PBE+D3(BJ) gives CdCl2-type CdBr2 (R-3m) an isotropic shear modulus μ (Hill approximation) of 9.37 GPa, a Young's modulus (Voigt–Reuss–Hill average) of 24.22 GPa, a C11 of 48.11 GPa, a C12 of 18.10 GPa and a C13 of 9.40 GPa.

PET-OMAD-S (machine-learned potential) gives L12 Ag3Au an isotropic shear modulus μ (Hill approximation) of 41.59 GPa, a Young's modulus (Voigt–Reuss–Hill average) of 112.1 GPa, a C11 of 161.5 GPa, a C12 of 103.4 GPa, a C44 of 52.93 GPa and a Poisson's ratio (Voigt–Reuss–Hill average) of 0.348.

PBEsol predicts that Mg3Se2Te (P-3m1, no. 164) has an isotropic shear modulus μ (Hill approximation) of 39.51 GPa, a Young's modulus (Voigt–Reuss–Hill average) of 97.03 GPa, a C11 of 111.3 GPa, a C12 of 32.86 GPa and a C13 of 34.27 GPa.

When KMgF3 (Pm-3m) is measured, the shear modulus is 48.8 GPa, the C11 is 138.5 GPa (298 K, ultrasonic pulse superposition), the C12 is 44.1 GPa (298 K, ultrasonic pulse superposition) and the C44 is 50 GPa (298 K, ultrasonic pulse superposition). r2SCAN predicts that perovskite potassium trifluoromagnesate has an isotropic shear modulus μ (Hill approximation) of 53.08 GPa, a Young's modulus (Voigt–Reuss–Hill average) of 130.6 GPa, a C11 of 154.2 GPa, a C12 of 44.08 GPa and a C44 of 51.78 GPa.